Computed values

ScRhCu2 (P4/mmm) was studied in LDA, where its volume equals 13.3 Å³/atom.
Within HSE06, SrCaMg4In2Sn2 (Amm2) is found to have a volume of 27.4 Å³/atom.
Within SevenNet-0 (machine-learned potential), InGa3NAs3 (#6) ((010) biaxial strain, ε = +2%) is found to have a volume of 22.3 Å³/atom.
Within vdW-DF3-opt1, ZrW3S7Se (#156) is found to have a volume of 18.7 Å³/atom.
Ir2SeSF2 (#6) was studied in HSE06+D3, where its volume equals 16.7 Å³/atom.
Within GGA-PBEsol, Ti2Bi (I4/mmm) is found to have a volume of 19.7 Å³/atom.
Within MACE-MPA-0 (machine-learned potential), Ba2CdB2O6 (C2/m) is found to have a volume of 14.4 Å³/atom.
Within r²SCAN, scandium aluminum nitride (ScAl4N5) (#87) is found to have a volume of 8.9 Å³/atom.
Within r2SCAN+SOC, cubic Pt3Al is found to have a volume of 14.7 Å³/atom.
Within r²SCAN, Sc6TeS12 (#148) is found to have a volume of 20.9 Å³/atom.
Within PET-OMat-S (machine-learned potential), LiTiPtAl intermetallic (#216) is found to have a volume of 14.5 Å³/atom.
Within PET-OMat-S (machine-learned potential), Mo2GaC MAX phase is found to have a volume of 13.4 Å³/atom.
scandium titanium telluride (Sc2TiTe4) (#65) was studied in HSE12, where its volume equals 27.9 Å³/atom.
RuPt2 (Cmcm) was studied in r2SCAN-L, where its volume equals 15.1 Å³/atom.
Within revTPSS, LaRhSn3 intermetallic (#107) is found to have a volume of 24.5 Å³/atom.
Within LDA, lutetium zirconium oxide (Lu3ZrO) (#221) is found to have a volume of 19.4 Å³/atom.
Ti6RuAlC4 (P-6m2) was studied in r²SCAN, where its volume equals 12.2 Å³/atom.
Within PET-OMat-S (machine-learned potential), palladium sulfide (Pd4S) (#114) (+3.6% strain applied along the [100] axis) is found to have a volume of 15.4 Å³/atom.
InBrI2 (P-1) was studied in HSE06+D3, where its volume equals 44.9 Å³/atom.
Within r²SCAN, Mg2AsP7 (#1) is found to have a volume of 20.2 Å³/atom.
Within GGA-PBEsol, monoclinic Bi2O3 (at 10 gigapascals) is found to have a volume of 14.6 Å³/atom. Experiment gives Bi2O3 (P21/c) at ambient pressure a volume of 16.47 Å³/atom (diffraction).
PbHg2MgTe3S (P1) was studied in r²SCAN, where its volume equals 33.6 Å³/atom.
Mn2Fe2PdCo intermetallic (#10) was studied in r²SCAN, where its volume equals 13.3 Å³/atom.
Within r²SCAN, tantalum niobium hafnium carbide (TaNb2HfC4) (#156) is found to have a volume of 13.6 Å³/atom.
MgCN2 (#166) ((0001) biaxial strain, ε = +2.25%) was studied in SevenNet-0 (machine-learned potential), where its volume equals 11.6 Å³/atom.
Within MACE-MPA-0 (machine-learned potential), alpha-Ga4GeO8 (#12) is found to have a volume of 11.3 Å³/atom. When Ga4GeO8 (C2/m) is measured, the volume is 10.84 Å³/atom (diffraction).
Within HSE06, TaNbMo intermetallic (#139) is found to have a volume of 17.0 Å³/atom.
Within MACE-MPA-0 (machine-learned potential), MoWV4 (F-43m) is found to have a volume of 14.3 Å³/atom.
yttrium scandium aluminum nitride (YScAl2N4) (#12) ((001) biaxial strain, ε = +4.5%) was studied in PET-OMat-S+D3(BJ) (machine-learned potential), where its volume equals 11.1 Å³/atom.
cadmium lead sulfide (Cd4PbS5) (#139) was studied in AM05, where its volume equals 21.1 Å³/atom.
Within r²SCAN, yttrium selenide (Y2Se3) (#15) is found to have a volume of 28.9 Å³/atom.
Within MS0, BaHSBr (#186) is found to have a volume of 30.3 Å³/atom.